Simulation summary

Crystal	Space group	System	measured	Method	Remark	Result
WS₂	-	two-dimensional structure, two monolayers in the same orientation, sulfur above tungsten	-	PBEsol0	doubtful	E_vac − E_VBM 6.0 eV
HgZnSiSe₂S₂	P4̄, no. 81	superlattice with 2/2 periodicity	-	PET-OMAD-S (machine-learned potential)	-	average volume per atom 23 Å³/atom
Cu₂AlInO₄	P3m1, no. 156	superlattice with 2/2 periodicity	-	LDA	doubtful: it includes the strain energy of another functional's geometry	E_form -1.4 eV per atom
PdPtGeSi	Pc, no. 7	superlattice with 2/2 periodicity	-	r2SCAN	-	E_form -0.5 eV per atom
InGaB₂P₂Sb₂	P3m1, no. 156	superlattice with 1/1 periodicity	-	PBE+D3	-	electron effective mass m* 0.31 m₀
SnSeTe	-	two-dimensional structure, bilayer, parallel stacking, Te over Te	-	LDA (VWN)	-	electronic DOS in a window of about ±0.2 eV centered on the Fermi energy 0.354 states/eV per atom
HfZrW₂C₂	P3m1, no. 156	superlattice with 1/1 periodicity	-	PET-MAD-S 1.6 (machine-learned potential)	-	G_VRH 79.16 GPa; Young's modulus (Voigt–Reuss–Hill average) 212.2 GPa; elastic stiffness coefficient c11 397.9 GPa; elastic stiffness coefficient c12 118.0 GPa; elastic stiffness coefficient c13 139.5 GPa; elastic stiffness coefficient c33 405.3 GPa
ScGaN₂	C2/m, no. 12	-	-	PBEsol	-	average volume per atom 10 Å³/atom
SrZn₂N₂	P3̄m1, no. 164	-	-	GLLB-SC	-	electron effective mass m* 0.14 m₀
Mg₂ZnCuO₄	P6̄m2, no. 187	superlattice with 1/1 periodicity	-	SevenNet-0 (machine-learned potential)	-	average volume per atom 11 Å³/atom
CsKNa₂Au₄	Pmmm, no. 47	superlattice with 3/3 periodicity	-	PBEsol	-	E_form -0.2 eV per atom
rhombohedral Bi	R3̄m, no. 166	-	volume = 35.39 Å³/atom (diffraction)	r2SCAN	-	average volume per atom 37 Å³/atom
MoSSe	-	two-dimensional structure, two monolayers stacked with a 180° twist, sulfur above molybdenum	-	HSEsol	-	calculated band-gap energy 1.4 eV
AuSn₂Sb₂	Aea2, no. 41	superlattice with 1/1 periodicity	-	PBE	-	mean Sb–neighbor distance (4 nearest neighbors) 3.005 Å
Al₂Ga₂PAs₂Sb	Amm2, no. 38	superlattice with 1/1 periodicity	-	r2SCAN	-	average volume per atom 24 Å³/atom
SrCaNCl	R3m, no. 160	-	-	PBE	-	average volume per atom 21 Å³/atom
Hf₆AlSn	Pm3̄, no. 200	-	-	rev-vdW-DF2	doubtful: it includes the strain energy of another functional's geometry	E_form -0.2 eV per atom
GdPtBi	F4̄3m, no. 216	-	ordered moment = 7.6 μB (half-Heusler (MgAgAs type), for Gd, 0 K, neutron powder diffraction)	HSEsol	-	largest local spin magnetic moment μ_spin 6.917 μB
HfTiC₂	P4/mmm, no. 123	-	-	PET-MAD-S 1.6 (machine-learned potential)	-	B0 222 GPa
HfSiO₄	Cmmm, no. 65	-	-	PBE	-	electron effective mass m* 0.53 m₀
AlInGaP₃	Pc, no. 7	superlattice with 2/2 periodicity	-	MACE-MPA-0 (machine-learned potential)	-	average volume per atom 23 Å³/atom
rock-salt SrSe	Fm3̄m, no. 225	-	volume = 30.23 Å³/atom (diffraction)	PBE	-	average volume per atom 31 Å³/atom
InGaTe₂	-	two-dimensional structure	-	PET-MAD-S 1.6+D3(BJ) (machine-learned potential)	-	E_form -0.4 eV per atom
RuPtNi₂Si₂Ge₂	P1, no. 1	superlattice with 2/2 periodicity	-	LDA	-	electronic DOS in a window of about ±0.4 eV centered on the Fermi energy 0.287 states/eV per atom